First-principles data

compound  symmetry  system  theory  remark  result  experiment
SnCdS2  P-3m1  on the lattice of SnHgS2  r2SCAN  -  elastic modulus C13 4.36 GPa; elastic modulus C33 12.73 GPa; elastic modulus C44 1.27 GPa; ν (Hill average) 0.316  -
InAlPSb  P-4m2  -  r2SCAN  -  elastic modulus C13 46.20 GPa; elastic modulus C33 91.71 GPa; elastic modulus C44 41.15 GPa; ν (Hill average) 0.273; theoretical Vickers hardness (Hv, empirical model) 4.980 GPa; longitudinal wave velocity of the polycrystalline aggregate 4.857 km s⁻¹  -
CaRhO6Br  P312  -  PBEsol  -  elastic modulus C13 57.30 GPa; elastic modulus C33 116.2 GPa; elastic modulus C44 46.56 GPa; ν (Hill average) 0.279; longitudinal wave velocity of the polycrystalline aggregate 6.136 km s⁻¹; transverse wave speed cT in a polycrystalline solid 3.399 km s⁻¹  -
AgFeRh4Al2  P4/mmm  -  r2SCAN  -  elastic modulus C13 167.5 GPa; elastic modulus C33 267.2 GPa; elastic modulus C44 110.3 GPa; largest local magnetic moment (spin contribution) 3.452 Bohr magnetons; ν (Hill average) 0.318; longitudinal wave velocity of the polycrystalline aggregate 5.776 km s⁻¹  -
KInBr3  R3  -  PBEsol  -  elastic modulus C13 13.96 GPa; elastic modulus C33 16.73 GPa; elastic modulus C44 8.42 GPa; ν (Hill average) 0.355; longitudinal wave velocity of the polycrystalline aggregate 2.546 km s⁻¹; transverse wave speed cT in a polycrystalline solid 1.207 km s⁻¹  -
COTe  R3m  -  rVV10  -  elastic modulus C13 2.83 GPa; elastic modulus C33 43.47 GPa; elastic modulus C44 3.54 GPa; ν (Hill average) 0.265  -
Y2Co5As2  P4/mmm  -  LDA  -  elastic modulus C13 120.2 GPa; elastic modulus C33 216.9 GPa; elastic modulus C44 78.82 GPa; largest local magnetic moment (spin contribution) 0.389 Bohr magnetons; magneto-crystalline anisotropy energy per atom (positive values indicate an easy axis) -0.026 meV atom⁻¹; uniaxial magnetocrystalline anisotropy constant Ku (positive for easy axis) -0.291 MJ/m³  -
Sc2SbS  R-3m  using the Sc2BiS cell parameters  PBEsol  -  elastic modulus C13 57.44 GPa; elastic modulus C33 132.0 GPa; elastic modulus C44 61.53 GPa; ν (Hill average) 0.249; longitudinal wave velocity of the polycrystalline aggregate 5.349 km s⁻¹; transverse wave speed cT in a polycrystalline solid 3.093 km s⁻¹  -
Mn2Mo3Pt2Ni3  P4/mmm  on the lattice of Mn2Fe3Pt2Ni3  r2SCAN  doubtful  elastic modulus C13 277.2 GPa; elastic modulus C33 352.1 GPa; elastic modulus C44 176.6 GPa; largest local magnetic moment (spin contribution) 3.779 Bohr magnetons; ν (Hill average) 0.345; longitudinal wave velocity of the polycrystalline aggregate 5.835 km s⁻¹  -
BeHgSnSe4  I-4  -  PBEsol  -  elastic modulus C13 33.34 GPa; elastic modulus C33 55.62 GPa; elastic modulus C44 28.73 GPa; ν (Hill average) 0.287; longitudinal wave velocity of the polycrystalline aggregate 3.244 km s⁻¹; transverse wave speed cT in a polycrystalline solid 1.773 km s⁻¹  -
Al3PO7  R3m  -  PBEsol  -  elastic modulus C13 121.3 GPa; elastic modulus C33 326.2 GPa; elastic modulus C44 89.97 GPa; ν (Hill average) 0.287; longitudinal wave velocity of the polycrystalline aggregate 9.469 km s⁻¹; transverse wave speed cT in a polycrystalline solid 5.173 km s⁻¹  -
KScSSe  R3m  -  PBEsol  -  elastic modulus C13 27.39 GPa; elastic modulus C33 87.36 GPa; elastic modulus C44 31.21 GPa; ν (Hill average) 0.239; longitudinal wave velocity of the polycrystalline aggregate 5.128 km s⁻¹; transverse wave speed cT in a polycrystalline solid 3.004 km s⁻¹  -
tetragonal AgGaS2  -  -  LDA  -  elastic modulus C13 67.82 GPa; elastic modulus C33 87.98 GPa; elastic modulus C44 24.17 GPa; ν (Hill average) 0.379; longitudinal wave velocity of the polycrystalline aggregate 4.648 km s⁻¹; transverse wave speed cT in a polycrystalline solid 2.051 km s⁻¹  C13 59.6 GPa (average of published measurements), C33 75.8 GPa (tetragonal, single crystal, 298 K), C44 24.9 GPa (average of published measurements), Poisson's ratio 0.37
Ta2AuAl  I4/mmm  -  PBEsol  -  elastic modulus C13 142.3 GPa; elastic modulus C33 289.3 GPa; elastic modulus C44 118.7 GPa; ν (Hill average) 0.372  -
SrLa2SnO6  R-3  -  PBEsol  -  elastic modulus C13 39.37 GPa; elastic modulus C33 137.9 GPa; elastic modulus C44 38.20 GPa; ν (Hill average) 0.284; longitudinal wave velocity of the polycrystalline aggregate 5.059 km s⁻¹; transverse wave speed cT in a polycrystalline solid 2.777 km s⁻¹  -
TaMnRh2  P4/mmm  -  PBEsol  -  elastic modulus C13 198.5 GPa; elastic modulus C33 305.3 GPa; elastic modulus C44 118.9 GPa; largest local magnetic moment (spin contribution) 3.486 Bohr magnetons; ν (Hill average) 0.336; longitudinal wave velocity of the polycrystalline aggregate 5.126 km s⁻¹  -
Cs2La2SSe3  P3m1  -  r2SCAN  -  elastic modulus C13 20.28 GPa; elastic modulus C33 60.04 GPa; elastic modulus C44 18.42 GPa; ν (Hill average) 0.265; longitudinal wave velocity of the polycrystalline aggregate 3.557 km s⁻¹; transverse wave speed cT in a polycrystalline solid 2.013 km s⁻¹  -
TiVSn2S8  P-3m1  -  rVV10  -  elastic modulus C13 17.75 GPa; elastic modulus C33 37.66 GPa; elastic modulus C44 9.81 GPa; largest local magnetic moment (spin contribution) 1.146 Bohr magnetons; ν (Hill average) 0.273  -
CaLaMg  I4mm  -  PBEsol  -  elastic modulus C13 25.96 GPa; elastic modulus C33 33.55 GPa; elastic modulus C44 26.45 GPa; ν (Hill average) 0.284; longitudinal wave velocity of the polycrystalline aggregate 3.630 km s⁻¹; transverse wave speed cT in a polycrystalline solid 1.992 km s⁻¹  -
WVS2Se2  P-6m2  -  r2SCAN+D3(BJ)  -  elastic modulus C13 12.30 GPa; elastic modulus C33 50.03 GPa; elastic modulus C44 15.20 GPa; largest local magnetic moment (spin contribution) 0.981 Bohr magnetons; ν (Hill average) 0.210  -
kesterite Cu2ZnSiS4  I-4  using the Cu2ZnGeS4 cell parameters  r2SCAN  -  elastic modulus C13 58.48 GPa; elastic modulus C33 109.3 GPa; elastic modulus C44 51.65 GPa; ν (Hill average) 0.279; longitudinal wave velocity of the polycrystalline aggregate 5.657 km s⁻¹; transverse wave speed cT in a polycrystalline solid 3.132 km s⁻¹  -
Mn2Fe3Ni5  P4/mmm  -  r2SCAN  doubtful: it relaxed to a cell whose proportions differ from the given one's by over 8%  elastic modulus C13 159.0 GPa; elastic modulus C33 245.1 GPa; elastic modulus C44 111.2 GPa; largest local magnetic moment (spin contribution) 3.687 Bohr magnetons; ν (Hill average) 0.321; longitudinal wave velocity of the polycrystalline aggregate 5.726 km s⁻¹  -
Li3SbO4  I4/mmm  -  vdW-DF2  -  elastic modulus C13 43.48 GPa; elastic modulus C33 76.62 GPa; elastic modulus C44 78.63 GPa; ν (Hill average) 0.170; longitudinal wave velocity of the polycrystalline aggregate 6.285 km s⁻¹; transverse wave speed cT in a polycrystalline solid 3.962 km s⁻¹  -
CoPt3  P4/nmm  -  PBEsol  -  elastic modulus C13 224.1 GPa; elastic modulus C33 336.4 GPa; elastic modulus C44 83.57 GPa; largest local magnetic moment (spin contribution) 1.857 Bohr magnetons; ν (Hill average) 0.363; longitudinal wave velocity of the polycrystalline aggregate 4.457 km s⁻¹  CoPt3 (L1_2 ordered, Pm-3m): ordered moment 1.64 μB (for Co, bulk, chemically ordered, polarized neutron scattering)
Ca2ZrO2Se2  I4/mmm  -  PBEsol  -  elastic modulus C13 30.06 GPa; elastic modulus C33 105.4 GPa; elastic modulus C44 37.74 GPa; ν (Hill average) 0.233; longitudinal wave velocity of the polycrystalline aggregate 5.856 km s⁻¹; transverse wave speed cT in a polycrystalline solid 3.457 km s⁻¹  -
FeCo2Al4  I4/mmm  -  PBEsol  -  elastic modulus C13 105.4 GPa; elastic modulus C33 252.0 GPa; elastic modulus C44 116.4 GPa; largest local magnetic moment (spin contribution) 0.108 Bohr magnetons; ν (Hill average) 0.236; longitudinal wave velocity of the polycrystalline aggregate 7.550 km s⁻¹  -
MgBeSi2P4  I-4  -  PBEsol  -  elastic modulus C13 66.39 GPa; elastic modulus C33 129.4 GPa; elastic modulus C44 59.64 GPa; ν (Hill average) 0.273; longitudinal wave velocity of the polycrystalline aggregate 7.868 km s⁻¹; transverse wave speed cT in a polycrystalline solid 4.394 km s⁻¹  -
YOBr  R-3m  -  rev-vdW-DF2  -  elastic modulus C13 13.33 GPa; elastic modulus C33 41.00 GPa; elastic modulus C44 7.55 GPa; ν (Hill average) 0.291  -
TiCrIr6  P4/mmm  -  LDA  -  elastic modulus C13 251.0 GPa; elastic modulus C33 586.6 GPa; elastic modulus C44 287.2 GPa; largest local magnetic moment (spin contribution) 0.380 Bohr magnetons; magneto-crystalline anisotropy energy per atom (positive values indicate an easy axis) -0.017 meV atom⁻¹; uniaxial magnetocrystalline anisotropy constant Ku (positive for easy axis) -0.197 MJ/m³  -
Ti2C  P-3m1  -  r2SCAN  -  elastic modulus C13 44.42 GPa; elastic modulus C33 275.1 GPa; elastic modulus C44 19.43 GPa; ν (Hill average) 0.323  -
KHBr2  R-3m  -  PBEsol  -  elastic modulus C13 9.20 GPa; elastic modulus C33 20.23 GPa; elastic modulus C44 1.16 GPa; ν (Hill average) 0.427; longitudinal wave velocity of the polycrystalline aggregate 2.292 km s⁻¹; transverse wave speed cT in a polycrystalline solid 0.818 km s⁻¹  -
NbRhNi2  P4/mmm  -  PBEsol  -  elastic modulus C13 179.9 GPa; elastic modulus C33 357.5 GPa; elastic modulus C44 149.1 GPa; ν (Hill average) 0.290; longitudinal wave velocity of the polycrystalline aggregate 6.334 km s⁻¹; transverse wave speed cT in a polycrystalline solid 3.445 km s⁻¹  -